BaFeO3 (R3m): theory against experiment

### Volume
| source | value | notes |
|---|---|---|
| r2SCAN+U | 13.18 Å³/atom | calculated |
| DFT-r2SCAN | 13.01 Å³/atom | calculated |
| PBE+U | 13.52 Å³/atom | calculated |
| measured | 13.08 Å³/atom | 293 K, diffraction |